Simulation summary

When MoSSe in #164 is calculated with rev-vdW-DF2 (remark: without LO-TO splitting), the maximum zone-center phonon frequency (no LO-TO splitting) is 429 cm^-1. When MoSSe (Janus 2H-type monolayer, P3m1) is measured, the highest zone-centre phonon is 441 cm⁻¹ (monolayer, 298 K, Raman).
When Rb₂Sn₂O₅ in #123 is calculated with DFT (PBEsol), the electronic DOS in a window of about ±0.2 eV centered on the Fermi energy is 0.093 states/eV per atom.
We ran DFT (r2SCAN) on HfTiO4 in Pmmm (+0.75% uniaxial strain along [010]) and found that its directional harmonic mean hole mass ⟨1/m_h*⟩⁻¹ is 2.216 m0, its strain energy E_s is 0.757 meV atom⁻¹ and its applied uniaxial stress (σ > 0 for tension) is 3.139 GPa.
We ran HSE06@PBE on GaAl₂B₃N₆ in #8 (uniaxial [100] strain of -1.5%) and found that its calculated direct gap E_g,dir is 5.795 eV.
We ran DFT (PBE) on SnO2 in C2/c and found that its cell volume per atom is 16.8 Å3/atom. In the lab, SnO2 (P42/mnm) shows a volume of 11.92 Å³/atom (diffraction).
We ran DFT (PBE) on Ba₃SeTe₂ in #187 and found that its CBM effective mass is 0.54 m0.
When ScSi₂NbO₈ in #119 (+2.4% biaxial strain parallel to (001)) is calculated with DFT (PBE), the lattice strain Δd/d_0 of the (001) planes is -1.379 %.
When ZrRuC in #189 is calculated with vdW-DF (remark: doubtful: it includes the strain energy of another functional's geometry), the E_form is -0.33 eV atom⁻¹.
When ordered In₀.₅GaAl₀.₅Se₃ in #146 is calculated with DFT (r2SCAN) (remark: doubtful: the gap is so narrow that the bands may be crossed or inverted), the calculated direct gap E_g,dir is 0.262 eV.
When Mn3Ni3Cd2C2 in P4mm is calculated with DFT (PBE), the E_form is 0.03 eV atom⁻¹.
When YSc₂AlN₄ in #6 is calculated with DFT (PBEsol), the mean bond length between the Sc site and its 4 nearest neighbours is 2.123 Å.
We ran DFT (PBEsol) on ordered Zr₀.₅Ti₀.₅Si in #11 (+3% (100) biaxial strain, out-of-plane dimension fixed) and found that its electronic DOS in a window of about ±0.2 eV centered on the Fermi energy is 0.304 states/eV per atom, its strain energy E_s is 29.94 meV atom⁻¹ and its average in-plane stress (tensile positive) is 9.371 GPa.
We ran DFT (PBE) on Ga₄Al₂P₅As in #8 (+2% (001) biaxial strain, out-of-plane dimension fixed) and found that its directional harmonic mean hole mass ⟨1/m_h*⟩⁻¹ is 0.271 m0.
When Ta₃Ru₂Rh₂Co₅ in #25 (+3% (001) biaxial strain, out-of-plane dimension fixed) is calculated with r2SCAN+rVV10, the electronic DOS in a window of about ±0.4 eV centered on the Fermi energy is 0.947 states/eV per atom.
We ran DFT (PBEsol) on GaAl₆P₇ in #160 and found that its cell volume per atom is 20.4 Å3/atom.
We ran HSE06@PBE on MgZn₂O₃ in #156 (+1.5% biaxial strain parallel to (0001)) and found that its calculated direct gap E_g,dir is 2.955 eV. In the lab, MgZn2O3 (alloy, P63mc) shows a band gap of 3.99 eV (film, optical transmission).